{"formula": "I", "sg": "P2/c", "case": "-1% biaxial strain in the (001) plane", "xc": "DFT (LDA)", "cell volume per atom [Å3/atom]": 37.8, "measured": "unstrained I (Cmce): volume 41.15 Å³/atom (100 K, diffraction)"}
{"formula": "CaAuCuSi2", "sg": "I-4m2", "xc": "DFT-HSE06", "C33 [GPa]": 192.2, "C44 [GPa]": 59.49, "Poisson's ratio ν_H in the Hill approximation": 0.286, "polycrystalline P-wave velocity [km/s]": 4.932, "speed of sound (shear waves, polycrystal) [km/s]": 2.699, "Debye temperature from elastic wave velocities [K]": 344.5}
{"formula": "Cd4S3Se", "sg": "I4/mmm", "case": "uniaxial [100] strain of -2%", "xc": "HISS", "calculated lowest direct bandgap [eV]": 2.253, "E_strain [meV/atom]": 2.837, "σ_uniaxial (tensile > 0) [GPa]": -2.253}
{"formula": "Ba2AgCu", "sg": "R3m", "case": "-3% biaxial strain in the (11-20) plane", "xc": "BEEF-vdW", "D(E) averaged from about 0.2 eV below to about 0.2 eV above E_F [states/eV per atom]": 0.738, "average electron speed at the Fermi level [10⁵ m/s]": 3.467, "E_strain [meV/atom]": 6.949, "mean in-plane stress σ_∥ (positive = tensile) [GPa]": -0.912}
{"formula": "GaN (gallium nitride)", "case": "sheared by +6.75% between the [11-20] and [1-100] axes", "xc": "PET-OMAD-S+D3(BJ) (machine-learned potential)", "E_strain [meV/atom]": 16.12, "shear stress component [GPa]": 6.872}
{"formula": "GaAsSiO", "sg": "P4/nmm", "xc": "DFT-HSE06", "cell volume per atom [Å3/atom]": 17.0}
{"formula": "1T-HfSe2", "sg": "P-3m1", "case": "-1% uniaxial strain along [0001]", "xc": "rev-vdW-DF2", "cell volume per atom [Å3/atom]": 24.6}
{"formula": "AlGa2NAs2", "sg": "Imm2", "xc": "DFT-PBEsol", "enthalpy of formation [eV per atom]": -0.30}
{"formula": "MgHfAuZn", "sg": "F-43m", "xc": "DFT-PBEsol", "bulk modulus K [GPa]": 117}
{"formula": "In3Al2P2As3", "sg": "R3m", "case": "(0001) in-plane biaxial strain of +1%, no out-of-plane cell relaxation", "xc": "DFT-PBEsol", "E_strain [meV/atom]": 2.412, "mean in-plane stress σ_∥ (positive = tensile) [GPa]": 1.520}
{"formula": "SrCaO2", "sg": "R-3m", "case": "(11-20)-plane biaxial strain: -3%", "xc": "DFT-r2SCAN", "softest optical mode frequency at q = 0 (negative if unstable) [1/cm]": 148.6, "average lattice thermal conductivity at 300 K [W/(m·K)]": 11.53, "κ_ph(300 K) perpendicular to the c axis [W/(m·K)]": 11.72, "c-axis κ_lat at 300 K [W/(m·K)]": 11.14, "average κ_L at 300 K (isotopically pure) [W/(m·K)]": 11.64}
{"formula": "Ca4Ru", "sg": "Pm-3m", "xc": "PET-OMat-S (machine-learned potential)", "bulk modulus K [GPa]": 28}
{"formula": "PtTe5", "sg": "P2/m", "case": "sheared by +3.38% between the [010] and [100] axes", "xc": "DFT-r2SCAN", "avg. NN distance r_NN [angstrom]": 2.770, "shortest bond length from Pt to its first coordination sphere [angstrom]": 2.717, "d_max from Pt to its first coordination shell [angstrom]": 2.743}
{"formula": "L12 Ni3In", "case": "uniaxial [110] strain of +2%", "xc": "DFT-HSE06", "softest optical mode frequency at q = 0 (negative if unstable) [1/cm]": 140.7}
{"formula": "Hf2CdC", "sg": "R-3m", "xc": "DFT-PBEsol", "remark": "doubtful", "average electron speed at the Fermi level [10⁵ m/s]": 4.171}
{"formula": "Cs3RbH4Se4", "sg": "P1", "xc": "AM05", "energy of mixing ΔE_mix (reference states: CsHSe and RbHSe, both in space group P-1) [meV/atom]": 2.859}
{"formula": "Sr4Te2BrCl3", "sg": "Cm", "xc": "HSE06+D3(BJ)", "Hill shear modulus [GPa]": 17.03, "VRH-averaged elastic modulus E [GPa]": 44.37, "maximum zone-centre vibrational frequency of the computational cell [1/cm]": 194.5, "energy of mixing ΔE_mix (reference states: Sr2TeBr2 and Sr2TeCl2, both in space group P-3m1) [meV/atom]": 5.090, "Poisson's ratio ν_H in the Hill approximation": 0.303, "polycrystalline P-wave velocity [km/s]": 3.787}
{"formula": "ScCuSn", "sg": "P6_3mc", "case": "fixed ScPtSn cell", "xc": "DFT-PBEsol", "remark": "doubtful", "phonon-limited basal-plane resistivity at 300 K [μΩ cm]": 16.19, "c-axis ρ_e-ph at 300 K [μΩ cm]": 42.67, "λ_e-ph": 0.077, "mean free path of electrons at 300 K [nm]": 24.39}
{"formula": "Ta2Zr3VN6", "sg": "P-6m2", "xc": "LAK", "cell volume per atom [Å3/atom]": 11.3}
{"formula": "La2Sn2S3OCl2", "sg": "Pm", "xc": "DFT-r2SCAN", "enthalpy of formation [eV per atom]": -1.93}
{"formula": "SrHfO3 (strontium hafnate)", "sg": "Cmcm", "case": "(010)-plane biaxial strain: -1.5%", "xc": "MACE-MPA-0 (machine-learned potential)", "cell volume per atom [Å3/atom]": 13.7}
{"formula": "Y4O", "sg": "Pm-3m", "xc": "OFR2", "D(E) averaged from about 0.2 eV below to about 0.2 eV above E_F [states/eV per atom]": 1.244}
{"formula": "SrLaSbS", "sg": "R3m", "case": "fixed SrLaAsS cell", "xc": "DFT-PBEsol", "D(E) averaged from about 0.2 eV below to about 0.2 eV above E_F [states/eV per atom]": 0.144}
{"formula": "Ta2Pt3", "sg": "Fmmm", "xc": "DFT-PBEsol", "cell volume per atom [Å3/atom]": 15.7}
{"formula": "Cs2NaInBr3Cl3", "sg": "Fmm2", "xc": "TM", "remark": "doubtful", "directionally averaged hole effective mass (harmonic mean) [m0]": 1.182}
{"formula": "KLiMgS2", "sg": "I-4m2", "xc": "DFT-PBEsol", "electron band mass [m0]": 0.29}
{"formula": "chalcopyrite zinc silicon phosphide", "sg": "I-42d", "case": "uniaxial [100] strain of +1.6%", "xc": "HSEsol", "calculated lowest direct bandgap [eV]": 1.810, "E_strain [meV/atom]": 1.600, "σ_uniaxial (tensile > 0) [GPa]": 1.813, "measured": "unstrained ZnSiP2 (I-42d): smallest direct gap 2.96 eV (300 K, electroreflectance)"}
{"formula": "CaAgAs", "sg": "I4/mmm", "xc": "OFR2", "cell volume per atom [Å3/atom]": 21.5, "measured": "CaAgAs (P-62m): volume 21.32 Å³/atom (diffraction)"}
{"formula": "Z-phase NbCrN", "xc": "OFR2", "enthalpy of formation [eV per atom]": -0.92}
{"formula": "In2Al2N3As", "sg": "Pm", "xc": "LAK", "remark": "doubtful: it includes the strain energy of another functional's geometry", "enthalpy of formation [eV per atom]": -0.30}
{"formula": "LiFeBr4", "sg": "Cmmm", "xc": "DFT-r2SCAN", "remark": "doubtful: it relaxed to a cell whose proportions differ from the given one's by over 8%", "enthalpy of formation [eV per atom]": -1.11}
{"formula": "YTlSnI6", "sg": "P312", "xc": "DFT-PBEsol", "directionally averaged hole effective mass (harmonic mean) [m0]": 2.144, "Hill shear modulus [GPa]": 4.49, "VRH-averaged elastic modulus E [GPa]": 12.19, "C11 [GPa]": 24.73, "C12 [GPa]": 15.76}